Computed values

HfZrW₄ [F4̄3m] / SevenNet-l3i5 (machine-learned potential) / mean atomic volume 18.6 Å³ per atom
TaWRu₃Co₃ [P4mm] / revTPSS / mean atomic volume 12.8 Å³ per atom
Sc₃InN₄ [C2/m], C2/m configuration, 42% heteroatomic pairs / DFT (PBEsol) / mean atomic volume 11.6 Å³ per atom
Pb₃SnS₄ [P4/mmm], +1.6% isotropic strain within the (110) plane / optB88-vdW / mean atomic volume 27.2 Å³ per atom
CaSrRu₂O₆ [Fm3̄m] / LAK / mean atomic volume 12.5 Å³ per atom
Ba2ZrTiO6 [Pmm2], +1% biaxial strain in the (001) plane / DFT (LDA) / mean atomic volume 13.7 Å³ per atom
SrAl2SnO6 [R32] / SevenNet-0 (machine-learned potential) / mean atomic volume 10.7 Å³ per atom
CuPt-type Ga₂AsSb, -0.5% [0001] uniaxial strain / DFT (PBE) / mean atomic volume 27.3 Å³ per atom
BaSr₂Ti₃O₉ [P4/mmm], -1.5% [110] uniaxial strain / PET-OMat-S (machine-learned potential) / mean atomic volume 12.4 Å³ per atom
NiIr₂ [Immm] / PET-OMat-S (machine-learned potential) / mean atomic volume 13.4 Å³ per atom
PbHfNSb [P3m1] / PET-OMat-S (machine-learned potential) / mean atomic volume 24.1 Å³ per atom
Hf₂CoNi₃Si₄ [C222], -2% [100] uniaxial strain / DFT (PBEsol) / mean atomic volume 13.0 Å³ per atom
tetragonal CaTiO3 [I4/mcm], +2.4% biaxial strain in the (001) plane / SevenNet-l3i5 (machine-learned potential) / mean atomic volume 11.9 Å³ per atom; vs measured: unstrained CaTiO3 (I4/mcm): volume = 11.76 Å³/atom (298 K, diffraction)
GaB₄P₅ [Cm], -1.2% isotropic strain within the (001) plane / GFN1-xTB (tight binding) / mean atomic volume 13.6 Å³ per atom
CsLi₃S₂ [P3̄m1], +2% isotropic strain within the (0001) plane / PET-OMAD-S (machine-learned potential) / mean atomic volume 31.4 Å³ per atom
rock-salt cadmium sulfide / MACE-MPA-0 (machine-learned potential) / mean atomic volume 20.9 Å³ per atom; vs measured: CdS (F-43m): volume = 24.81 Å³/atom (diffraction)
HfTiO4 [Pc], -1.5% biaxial strain in the (010) plane / DFT (PBEsol) / mean atomic volume 10.4 Å³ per atom
RuB4 [Pnnm], at 8 GPa / MACE-MPA-0 (machine-learned potential) / mean atomic volume 7.9 Å³ per atom
MgSn₂Cd₂S₅ [Imm2], +1.6% isotropic strain within the (010) plane / DFT (PBEsol) / mean atomic volume 21.4 Å³ per atom
InGa₃Al₂N₆ [P4̄m2], -2.25% isotropic strain within the (110) plane / r²SCAN+D3(BJ)-ATM / mean atomic volume 11.3 Å³ per atom
Zr₂Ag [I4/mmm] / PET-OMAD-S (machine-learned potential) / mean atomic volume 20.5 Å³ per atom; vs measured: volume = 21.08 Å³/atom (diffraction)
Sr3Zr2O7 [I4/mmm] / MACE-MPA-0+D3(BJ) (machine-learned potential) / mean atomic volume 15.2 Å³ per atom
KCaZrNbO₆ [F4̄3m] / AM05 / mean atomic volume 13.3 Å³ per atom
pyrochlore lanthanum dititanate, +1% isotropic strain within the (001) plane / PET-OMAD-S (machine-learned potential) / mean atomic volume 12.9 Å³ per atom; vs measured: unstrained La2Ti2O7 (P21): volume = 12.65 Å³/atom (diffraction)
TaNb₃As₂P₂ [Pmm2] / DFT (PBEsol) / mean atomic volume 16.3 Å³ per atom
Ca₄PdO₆ [R3̄c] / PET-MAD-S 1.6 (machine-learned potential) / mean atomic volume 12.6 Å³ per atom
ZrGe₂SiO₈ [C2], +3% isotropic strain within the (001) plane / rigid-ion Morse (force field) / mean atomic volume 20.9 Å³ per atom
CdHgSeTe [R3m] / DFT (r2SCAN) / mean atomic volume 32.2 Å³ per atom
GeMoCSn [R3m] / DFT (LDA) / mean atomic volume 17.2 Å³ per atom
dimolybdenum nitride [R3̄m] / PBE+D3(BJ) / mean atomic volume 11.8 Å³ per atom; vs measured: Mo2N (I41/amd): volume = 11.76 Å³/atom (diffraction)
Ca₆ZnCoTi₂O₁₂ [R32] / rigid-ion Morse (force field) / mean atomic volume 12.1 Å³ per atom
Mg₂SnSiN₄ [I4̄], -2% isotropic strain within the (001) plane / PET-OMAD-S (machine-learned potential) / mean atomic volume 12.1 Å³ per atom